Simulation summary

1. Ni5Ge3 (space group C2/c), at 15 GPa: PW91 density of states within about 0.4 eV of the Fermi level 0.526 states/eV per atom
2. S (space group P3_121, no. 152): PBE+D3(BJ) energy relative to the Pm-3m structure -393.1 meV/atom
3. MnP-type CrP: MACE-MPA-0 (machine-learned potential) formation energy -0.56 eV per atom [experiment: formation enthalpy = -0.5529 eV/atom (298 K, relative to red phosphorus)]
4. In2SeS (space group P-3m1, no. 164): LDA lowest optical phonon at the zone centre (negative if imaginary) 19.62 cm⁻¹
5. scandium yttrium aluminum oxide ScYAl2O6 (space group P-3m1, no. 164): r2SCAN hole mass (harmonic mean over directions) 1.201 m_e
6. cesium rhodium copper carbide Cs4RhCuC4 (space group P-3m1, no. 164), +4.5% isotropic strain within the (11-20) plane: PBEsol mean in-plane stress, positive in tension 4.712 GPa
7. hexagonal-diamond Ge (space group P63/mmc), +3.6% biaxial strain in the (10-10) plane, other dimensions held: GFN1-xTB (tight binding) (remark: without LO-TO splitting) highest zone-center phonon frequency 210 cm⁻¹ [experiment: unstrained Ge (4-layer polytype, P63/mmc): highest zone-centre phonon = 299 cm⁻¹ (powder, Raman)]
8. cadmium magnesium oxide CdMg4O5 (space group I-4m2, no. 119), ε_biax = +1.6% in the (001) plane, all other strains zero: PET-OMat-S (machine-learned potential) energy relative to the unstrained cell 4.664 meV/atom, mean in-plane stress, positive in tension 3.442 GPa
9. cadmium mercury zinc sulfide CdHgZn2S4 (space group P3m1, no. 156), with the lattice vectors of MgHgZn2S4: PBEsol calculated band gap 0.58 eV
10. MnFe4 (space group I4/mmm): LAK net magnetic moment 2.82 μB per atom
11. Ti3Pd3GeSi2 (space group P-62m, no. 189): PET-OMat-S (machine-learned potential) elastic constant C44 85.36 GPa, Poisson's ratio (Hill average) 0.327, longitudinal speed of sound in a polycrystal 5.755 km/s, transverse speed of sound in a polycrystal 2.916 km/s, elastic Debye temperature 391.5 K
12. manganese cobalt mercury germanide Mn2Co4HgGe (space group R-3m, no. 166): LDA volume 11.6 Å³ per atom
13. CdI2-type MgI2 (space group P-3m1): PBE+D4 bulk modulus 18 GPa
14. HfGe2VO8 (space group C222, no. 21): PBE net magnetic moment 0.08 μB per atom
15. Ti3MoN2 (space group Pc): PET-OMat-S (machine-learned potential) bulk modulus 185 GPa
16. lutetium yttrium oxide LuYO3 (space group P3m1, no. 156), +2% isotropic strain within the (0001) plane: PBEsol (remark: doubtful) longest distance from Lu to its first shell of neighbours 2.166 Å
17. zirconium platinum germanide ZrPtGe2 (space group Pmn2_1, no. 31), +1.2% isotropic strain within the (010) plane: PBEsol lattice constant a 4.123 Å, lattice constant b 6.061 Å, lattice constant c 5.609 Å, density 10.23 g/cm³, mean distance to the nearest neighbour 2.596 Å, shortest distance from Zr to its first shell of neighbours 2.755 Å
18. titanium tin sulfide TiSn3S8 (space group R-3m, no. 166), uniaxially strained by +3% along [11-20]: HSE06 calculated band gap 1.18 eV
19. niobium selenide Nb2Se5 (space group Pmm2, no. 25): PBEsol volume 25.5 Å³ per atom
20. GeSi2O6 (space group C222, no. 21), +3% [001] uniaxial strain, lateral dimensions fixed: HSE06@PBE calculated band gap 6.30 eV
21. tin zirconium selenide SnZrSe4 (space group I-4, no. 82), +1% isotropic strain within the (001) plane: PBE mean electron effective mass 0.71 electron masses
22. magnesium zinc oxide MgZn3O4 (space group Amm2, no. 38), uniaxially strained by +1.5% along [001]: HSE06@PBE calculated smallest direct gap 2.965 eV [experiment: Mg0.25Zn0.75O (alloy, wurtzite, P63mc): band gap = 3.8 eV (film, 300 K, optical absorption)]
23. Sr2H2ClBr (space group P4mm): HSE06 calculated smallest direct gap 4.973 eV
24. Cs2In2Br3F3 (space group R3m, no. 160): r²SCAN+D3(BJ) calculated smallest direct gap 3.162 eV
25. CdZn3SSe3 (space group R3m, no. 160), uniaxially strained by +2% along [1-100]: LDA hole mass (harmonic mean over directions) 0.237 m_e, energy relative to the unstrained cell 1.975 meV/atom, uniaxial stress, positive in tension 1.522 GPa
26. MgHgIn4S8 (space group F-43m): HSE06 calculated smallest direct gap 2.079 eV
27. scandium aluminum nitride Sc3Al2N5 (space group R-3m, no. 166), -1.5% isotropic strain within the (0001) plane: PBEsol energy relative to the unstrained cell 8.113 meV/atom, mean in-plane stress, positive in tension -8.686 GPa
28. SnGeS2 (space group P4mm, no. 99): r²SCAN+rVV10 mean electron effective mass 0.30 electron masses
29. matlockite-type PbFBr: WC (remark: doubtful: it relaxed to a cell whose proportions differ from the given one's by over 8%) volume 21.5 Å³ per atom [experiment: volume = 22.10 Å³/atom (diffraction)]
30. cadmium mercury telluride Cd4HgTe5 (space group I-4, no. 82): HSE06@PBE calculated band gap 1.13 eV [experiment: Cd4HgTe5 (alloy, F-43m): band gap = 1.05 eV (300 K, optical transmission)]
31. SnSi2O6 (space group C222), at 2 GPa: PBEsol lattice constant a 5.198 Å, lattice constant b 9.399 Å, lattice constant c 5.845 Å, density 3.151 g/cm³, mean distance to the nearest neighbour 1.648 Å, mean distance from the Sn site to its 4 nearest neighbours 1.923 Å
32. cobalt nickel silicide Co4NiSi10 (space group I4/mmm, no. 139): PET-OMat-S (machine-learned potential) volume 12.9 Å³ per atom